GGA-PBEsol gives FrKAlAgCl6 [F-43m] a Voigt–Reuss–Hill shear modulus of 11.61 GPa, an isotropic Young's modulus in the Voigt–Reuss–Hill (VRH) scheme of 31.29 GPa, an elastic constant C$_{11}$ of 49.77 GPa, an elastic constant C$_{12}$ of 26.31 GPa and an elastic constant C$_{44}$ of 11.53 GPa.

GGA-PBEsol predicts that W$_3$Ta$_2$N$_5$ [Amm2] (at 2.5 GPa) has a density of states within about 0.2 eV of the Fermi energy of 0.374 states/eV per atom.

GGA-PBEsol predicts that LuSe$_2$ [Pmmn] (+1.5% uniaxial deformation along [100]) (remark: doubtful: the k-mesh, or the interpolation on it, may be too coarse) has a total energy per atom referenced to zero strain of 0.577 meV per atom.

GGA-PBEsol predicts that SnGe$_5$SeTe$_5$ [Cm] has a mean atomic volume of 26 Å^3/atom.

GGA-PBEsol gives RuNiF$_6$ [P312] (-2% uniaxial deformation along [1$\bar{1}$00]) a total magnetic moment per atom of 0.5 μB/atom.

GGA-PBEsol predicts that Mn$_4$PdCo$_2$ [I4mm] (remark: not the ground state; doubtful) has a mean atomic volume of 11 Å^3/atom.

HSE06 hybrid DFT predicts that Ti3Mo2Al [P4/mmm] (at 4 GPa) has a calculated E$_{gap}$ of 0.0 eV.

GFN1-xTB (tight binding) gives Ge5Si10C [P3m1] (+1% biaxial strain in the (0001) plane) a mean atomic volume of 22 Å^3/atom.

GGA-PBEsol predicts that Co$_2$RhIr$_3$Ru$_4$ [C2] has a calculated E$_{gap}$ of 0.0 eV.

r2SCAN meta-GGA predicts that Pd$_{10}$MoV [C2/m] has a Mo-site bond length averaged over the 12 nearest neighbours of 2.733 Å.

HSE06+D3(BJ) gives C$_3$H$_6$N$_{10}$O$_3$ [P1] (at 6 GPa) (remark: doubtful) a conduction-band effective mass of 4.25 mₑ.

PET-OMat-S (machine-learned potential) gives BiSn$_3$Cu$_4$Ba$_2$ [P$\bar{4}$m2] a formation energy of -0.3 eV atom⁻¹.

HSE06 hybrid DFT predicts that Mo$_2$AgLuO$_8$ [P$\bar{3}$m1] (at 20 GPa) has a cell parameter a of 5.755 Å, a c of 5.618 Å, a ρ of 6.212 g/cc, a ⟨d$_{NN}$⟩ of 1.805 Å, a minimum first-shell coordination distance d$_{min}$ of Ag of 2.298 Å and a largest Ag–ligand distance in the first coordination shell of 2.298 Å.

DD-RSH-CAM gives WIn$_6$O$_{12}$ [R$\bar{3}$] ((10$\bar{1}$0) biaxial strain, ε = +2.4%) a calculated E$_{gap}$ of 4.1 eV.

GGA-PBEsol predicts that Pb$_4$Mg$_3$S$_7$ [R$\bar{3}$m] (at 3 GPa) has a mean atomic volume of 21 Å^3/atom.

SevenNet-l3i5 (machine-learned potential) predicts that Cu$_2$SrGeTe$_4$ [I$\bar{4}$2m] (remark: without LO-TO splitting) has a highest Γ-point phonon frequency of 204 cm^-1.

GGA-PBEsol gives VCu$_2$NaS$_4$ [P$\bar{4}$2m] (under uniaxial strain of +2.4% in the [110] direction, other dimensions fixed) a total energy per atom referenced to zero strain of 2.361 meV per atom and a uniaxial stress (tension positive) of 1.440 GPa.

r2SCAN meta-GGA gives CaPbSn2O6 [Pmm2] a mean atomic volume of 14 Å^3/atom.

HSE06 hybrid DFT predicts that AlSc$_4$SiNO$_8$ [P2$_1$/c] has an incompressibility of 164 GPa.

r2SCAN meta-GGA gives Ag$_3$Na$_2$RbP$_2$ [R$\bar{3}$m] a calculated smallest direct gap of 0.913 eV.

MGGAC gives IrW [Cmmm] (under +3% shear between [001] and [100]) a density of states within about 0.2 eV of the Fermi energy of 0.711 states/eV per atom and a mean Fermi speed of 4.029 10⁵ m/s.

DFT-LDA predicts that CuAg$_2$Co [P4/mmm] (constrained to the CoPt$_2$Cu lattice) has a total magnetic moment per atom of 0.4 μB/atom.

DFT-LDA gives AlGa$_6$BN$_4$As$_4$ [P1] a calculated E$_{gap}$ of 0.0 eV.

LMBJ predicts that As$_2$SO$_2$ [C2] ((001) biaxial strain, ε = +1.5%) has a hole effective mass (harmonic mean over directions) of 1.447 mₑ.

GGA-PBEsol predicts that Ca2PbBiO6 [R3] (-0.5% biaxial strain in the (10-10) plane) has a calculated E$_{gap}$ of 0.0 eV.

r2SCAN meta-GGA gives NbCuO$_3$ [C2/m] a mean atomic volume of 14 Å^3/atom. Experiment gives it a volume of 13.54 Å³/atom (diffraction).

MACE-MPA-0 (machine-learned potential) predicts that V$_2$MoC [Cmcm] has a Voigt–Reuss–Hill shear modulus of 81.79 GPa, an isotropic Young's modulus in the Voigt–Reuss–Hill (VRH) scheme of 221.3 GPa, a Poisson's ratio (Voigt–Reuss–Hill average) of 0.353, a polycrystalline P-wave velocity of 6.871 km s⁻¹, a polycrystalline shear wave velocity of 3.275 km s⁻¹ and a Debye temperature from elastic constants of 486.9 K.

HSE06+D3(BJ) predicts that ScSeCl7 [P1] has a calculated smallest direct gap of 4.208 eV.

OFR2 predicts that Ta$_2$W$_6$Cr$_3$ [C2/m] has a calculated E$_{gap}$ of 0.0 eV.

GGA-PBEsol gives VSi$_4$C$_4$Sn [Cm] (constrained to the PbSi$_4$C$_4$Sn lattice) a maximum local spin moment of 0.837 Bohr magnetons.

GGA-PBEsol predicts that AgPd$_2$Cr [P4/mmm] (at 4 GPa) has a mean atomic volume of 14 Å^3/atom.

r2SCAN meta-GGA predicts that Ir$_2$TiSc [P4/mmm] has a density of states within about 0.2 eV of the Fermi energy of 0.547 states/eV per atom and a mean Fermi speed of 4.184 10⁵ m/s.